Calculated properties

According to r2SCAN+rVV10, K2W4O13 (dipotassium tetratungstate) (P-1, No. 2) has a volume of 14.5 Å³/atom. According to DFT-HSE06, Tl2CdF4 (I4/mmm, No. 139) has a volume of 19.6 Å³/atom. At the DFT-r2SCAN level, Ba2SrF6 (P-3m1, No. 164) shows a volume of 18.6 Å³/atom. Measurements on AgCuO2 (R-3m) find a volume of 12.39 Å³/atom (diffraction). According to DFT-PBE, AgCuO2 (Pmmm, No. 47) has a volume of 13.2 Å³/atom. At the DFT-PBE level, CsPrTe2 (R-3m, No. 166) shows a volume of 43.0 Å³/atom. According to DFT-r2SCAN, SrTaSbO6 (P-6c2) has a volume of 14.6 Å³/atom. At the DFT-r2SCAN level, BaPd2Zn3 (P6/mmm) shows a volume of 19.5 Å³/atom. At the r2SCANh level, Cu2NiF6 (P2_1/c, No. 14) shows a volume of 11.2 Å³/atom. Experiment gives YbOBr (P4/nmm) a volume of 19.84 Å³/atom (diffraction). According to DFT-r2SCAN, YbOBr (ytterbium oxide bromide) (P4/nmm, No. 129) has a volume of 20.4 Å³/atom. At the DFT-r2SCAN level, Rb2NiVF6 (Fm-3m, No. 225) shows a volume of 14.0 Å³/atom. According to r2SCAN+rVV10, Tl2BeSe4 (I-42m, No. 121) has a volume of 26.3 Å³/atom. According to DFT-r2SCAN, VCr4Al2C3 (R-3m, No. 166) has a volume of 10.9 Å³/atom. According to DFT-r2SCAN, BaAu2Zn3 (Cmcm, No. 63) has a volume of 20.8 Å³/atom. At the DFT-r2SCAN level, TlSbF6 (thallium(I) hexafluoroantimonate) (Fm-3m, No. 225) shows a volume of 25.6 Å³/atom. According to DFT-PBE, BiTh2O5 (C2/m, No. 12) has a volume of 16.2 Å³/atom. At the PBE+U level, V3O7 (P63/m) shows a volume of 16.1 Å³/atom.